Simulation summary

[HSE06 hybrid DFT] Mg₂Zn₇InSbTeO₁₆ [C222₁]: V/N = 11.4 Å^3/atom
[vdW-DF-cx] Sb(SeO₃)F₃ [R3̄m]: V/N = 16.4 Å^3/atom
[r2SCAN meta-GGA] PbBi₂V₂MoO₁₂ [P4̄], (111) surface: surface energy σ = 0.31 J m-2
[r2SCAN meta-GGA] YNi₄Si [Cmmm], (041) surface, nonmagnetic calculation: vacuum work function = 3.92 eV
[r2SCAN+rVV10] SnP4O11 [C2/m]: self-trapping energy of the hole polaron = 1.23 eV, depth of the hole polaron level = 2.70 eV
[r2SCAN meta-GGA] W₅Al₈ [I4/m]: magnetic moment per atom = 0.00 μB/atom
[r2SCAN meta-GGA] Ba₂Fe₂OSe₂F₂ [I4/mmm]: V/N = 19.1 Å^3/atom; vs observed: volume 19.08 Å³/atom (293 K, diffraction)
[r2SCAN meta-GGA] Ba₄Sr₃LaIr₄Ta₄O₂₄ [P4̄3m]: magnetic moment per atom = 0.00 μB/atom
[r2SCAN meta-GGA] FeCo₄Al₃ [Im3̄m]: largest atomic magnetic moment = 2.85 Bohr magnetons, Js = 0.65 T, absolute DOS spin polarization at EF = 98 %, energy of the lowest non-ferromagnetic order relative to the ferromagnetic state = 52.4 meV per magnetic atom
[r2SCAN meta-GGA] Co2NbAl [P63/mmc], (11-20) surface: surface energy σ = 2.59 J m-2
[r2SCAN+rVV10] BaSr₇In₄O₁₂Cl₄ [Cm]: magnetic moment per atom = 0.00 μB/atom
[r2SCAN meta-GGA] PbGe2O6 [P-31m], (10-11) surface: surface energy σ = 1.13 J m-2
[r2SCAN meta-GGA] BaFeO4 [Pnma], (210) surface: surface energy σ = 0.36 J m-2
[the study of adsorption in HSE06+D4 (starting from r2SCAN+rVV10's structures)] CsCuHfS₃ [Cmcm], (130) surface, slab: large: ΔE_ads(CO) at the HSE06-D4 level = -0.69 eV
[r2SCAN meta-GGA] ZrPdZn [P6₃/mmc]: magnetic moment per atom = 0.00 μB/atom
[r2SCAN meta-GGA] Ta₅Ni₂₁Pt₅Te₁₀ [I4]: magnetic moment per atom = 0.00 μB/atom
[r2SCAN meta-GGA] LuV₁₈Te₂₃Se₁₀S₃ [Pm]: largest atomic magnetic moment = 1.73 Bohr magnetons, Js = 0.22 T, absolute DOS spin polarization at EF = 40 %, energy of the lowest non-ferromagnetic order relative to the ferromagnetic state = 11 meV per magnetic atom
[r2SCAN meta-GGA] Ag₃As [Pmmn]: ρ = 9.30 g/cm3, energy above the convex hull of competing phases = 86 meV/atom, E_coh = 2.78 eV per atom, Fermi-level density of states = 0.22 per eV per atom
[r2SCAN meta-GGA] VMnP [Pnma]: G = 115 GPa, Young's modulus (Y) = 284 GPa
[r2SCAN+rVV10] NaSn6Ge24MoTe32 [P1]: ρ = 6.14 g/cm3, energy above the convex hull of competing phases = 50 meV/atom, E_coh = 3.31 eV per atom
[r2SCAN meta-GGA] Ti₁₃Sn₈N₇ [R3̄m]: G = 67 GPa, Young's modulus (Y) = 170 GPa
[r2SCAN meta-GGA] cubic Sc2O3 [Ia-3]: calculated minimum direct band gap = 4.44 eV; vs observed: band gap 6.0 eV (approximate)
[the study of doping limits (r2SCAN, against HSE06's band edges)] Mg₃Ga₁₀Sn₃P₁₆ [P4̄3n]: p-type doping limit above the VBM = 0.80 eV, n-type pinning energy below the CBM = 0.76 eV, lower of the n-type and p-type doping limits = 0.76 eV
[r2SCAN meta-GGA] Sr₃AsN [Pnma]: compression modulus = 51 GPa
[HSE06+D3] MoAs₂S [P1̄]: calculated bandgap = 0.00 eV
[r2SCAN+rVV10] B8 BaO: magnetic moment per atom = 0.00 μB/atom
[r2SCAN meta-GGA] CuAl(PO₄)F [P1̄]: ρ = 4.08 g/cm3, energy above the convex hull of competing phases = 75 meV/atom, E_coh = 5.34 eV per atom
[r2SCAN meta-GGA] K₂ZnS₂ [Ibam], (130) surface: surface energy σ = 0.30 J m-2
[r2SCAN meta-GGA] Fe₅Ga₂Sb₂ [P4₂/m]: ΔEf = 0.16 eV per atom
[r2SCAN+rVV10] SnSi₉ [P2₁]: V/N = 21.2 Å^3/atom
[r2SCAN meta-GGA] Zr₄NbMoC₂N₂ [Pmma]: ΔEf = -1.19 eV per atom
[DFT (PBEsol)] Hf₇N₇Te₃ [P6̄m2]: ΔEf = -1.50 eV per atom